Computed values

- beta-hafnium oxyphosphate: r2SCAN meta-GGA ε∞ 3.17, wavenumber of the lowest optical phonon at the Γ point 53 1/cm, wavenumber of the highest vibrational mode at the Brillouin zone center with TO–LO splitting 1301 1/cm
- NH4Na2I3 (Imm2): r2SCAN meta-GGA ε∞ 3.06
- InSiTe3 (P-31m): r2SCAN meta-GGA ε∞ 11.02
- tetragonal thallium monosulfide (I4/mcm): r2SCAN meta-GGA ε∞ 8.53
- molybdenite (moly disulfide) (P63/mmc): r2SCAN meta-GGA ε∞ 11.72 [experiment: electronic permittivity = 15.2 (single crystal, in the basal plane, oscillator fit to polarized infrared reflectance)]
- Ga6S7 (P3m1): r2SCAN meta-GGA ε∞ 5.66, wavenumber of the lowest optical phonon at the Γ point 7 1/cm, wavenumber of the highest vibrational mode at the Brillouin zone center with TO–LO splitting 450 1/cm
- scheelite-type holmium vanadate: DFT (PBEsol) ε∞ 5.13, wavenumber of the lowest optical phonon at the Γ point 115 1/cm, wavenumber of the highest vibrational mode at the Brillouin zone center with TO–LO splitting 902 1/cm, negative-permittivity bandwidth in the 770–1250 cm⁻¹ range 94 1/cm
- cesium metatantalate (CsTaO3) (R3m): r2SCAN meta-GGA ε∞ 4.45, wavenumber of the lowest optical phonon at the Γ point 145 1/cm, wavenumber of the highest vibrational mode at the Brillouin zone center with TO–LO splitting 716 1/cm, average frequency ω_avg of the polar lattice vibrations 345 1/cm
- KScTe2 (R-3m): r2SCAN meta-GGA ε∞ 7.02, wavenumber of the lowest optical phonon at the Γ point 93 1/cm, wavenumber of the highest vibrational mode at the Brillouin zone center with TO–LO splitting 248 1/cm, frequency of the softest polar mode 97 1/cm, Δn(0) 1.33
- lithium boronitride (Li3BN2) (P42/mnm): r2SCAN meta-GGA ε∞ 3.65
- K2O3Sn2 (R32): DFT (PBEsol) ε∞ 5.21, wavenumber of the lowest optical phonon at the Γ point 17 1/cm, wavenumber of the highest vibrational mode at the Brillouin zone center with TO–LO splitting 710 1/cm, K vibrational wavenumber (in phase with its own images) 119 1/cm
- Li2O2 (Pnnm): r2SCAN meta-GGA ε∞ 2.53, frequency of the lowest-lying optical mode 87 1/cm, wavenumber of the highest vibrational mode at the Brillouin zone center with TO–LO splitting 881 1/cm, inverse effective dielectric constant (1/ε∞ − 1/ε_0) 0.249
- magnesium fluosilicate (MgSiF6) (R-3): r2SCAN meta-GGA ε∞ 1.89, wavenumber of the lowest optical phonon at the Γ point 108 1/cm, wavenumber of the highest vibrational mode at the Brillouin zone center with TO–LO splitting 863 1/cm
- NaMgCl3 (R3c): r2SCAN meta-GGA ε∞ 2.67
- KNaTe (P63mc): r2SCAN meta-GGA ε∞ 4.09, wavenumber of the lowest optical phonon at the Γ point 59 1/cm, wavenumber of the highest vibrational mode at the Brillouin zone center with TO–LO splitting 195 1/cm
- CuK2Sb (Cmcm): r2SCAN meta-GGA ε∞ 6.26